Computed values

Stillinger-Weber (force field) predicts that Cd2Zn2TeSe3 in R3m has a volume per atom of 26.4 Å³/atom. MACE-MPA-0 (machine-learned potential) predicts that brunogeierite (GeFe₂O₄) has a volume per atom of 11.3 Å³/atom. Experimentally, it has a volume of 10.63 Å³/atom (diffraction). SevenNet-0 (machine-learned potential) predicts that GaBSb₂ in R3m has a volume per atom of 22.9 Å³/atom. CHGNet 0.3.0 (machine-learned potential) predicts that ordered Si₀.₅Ge₀.₅ in Pnma has a volume per atom of 22.1 Å³/atom. r2SCAN gives PtCoGeSi in Pmc2₁ a volume per atom of 13.9 Å³/atom. PBE+D3 predicts that InP has a volume per atom of 26.4 Å³/atom. In experiments on it, the volume is 25.03 Å³/atom (diffraction). r2SCAN+D3(BJ) gives SnF4 in I4/mmm a volume per atom of 12.9 Å³/atom. As measured, SnF4 (I4/mmm) has a volume of 13.01 Å³/atom (diffraction). r2SCAN gives Sn₂Hf₂S₅O₃ in Cm a volume per atom of 19.0 Å³/atom. PBEsol gives ordered Mg₀.₅Zn₀.₁₂₅Cd₀.₃₇₅Te in R3m a volume per atom of 32.9 Å³/atom. MACE-MPA-0 (machine-learned potential) gives NbTiB₂ in Amm2 a volume per atom of 11.1 Å³/atom. PBE gives TiZr₂N₃ in Immm a volume per atom of 11.4 Å³/atom. PBE gives ordered Mg₀.₅Zn₀.₅SiO₃ in R3 a volume per atom of 9.2 Å³/atom. PBEsol gives ordered PbS₀.₅Se₀.₅ in P4/mmm a volume per atom of 27.1 Å³/atom. PBEsol predicts that ordered Sc₀.₇₅Al₀.₂₅N in C2/m has a volume per atom of 10.6 Å³/atom. rigid-ion Morse (force field) gives ZrSiO₄ in I4₁/amd a volume per atom of 10.9 Å³/atom. Experimentally, it has a volume of 10.91 Å³/atom (diffraction). rev-vdW-DF2 predicts that GeBi₂Se₂Te₂ in R3m has a volume per atom of 29.6 Å³/atom. PBE predicts that ordered In₀.₅Ga₀.₂₅Al₀.₂₅P₀.₇₅As₀.₂₅ in Cm has a volume per atom of 24.3 Å³/atom. PBE+D3(BJ) predicts that SnZnMgO₄ in Pmc2₁ has a volume per atom of 11.6 Å³/atom. PET-OMat-S (machine-learned potential) gives TaNbN2 in P-6m2 a volume per atom of 10.8 Å³/atom. PET-MAD-S 1.6+D3(BJ) (machine-learned potential) gives As₄P₃Br₃ in Cm a volume per atom of 26.0 Å³/atom. PBEsol predicts that TiSiC2 in R3m has a volume per atom of 11.6 Å³/atom. PBE gives Sn₂CuAu in Pnnm a volume per atom of 21.6 Å³/atom. r2SCAN gives ordered Sn₀.₅Ge₀.₅O₂ in Pc a volume per atom of 16.9 Å³/atom. SevenNet-0+D3(BJ) (machine-learned potential) gives ordered Hf₀.₅Ti₀.₅NCl in P2₁/m a volume per atom of 17.8 Å³/atom.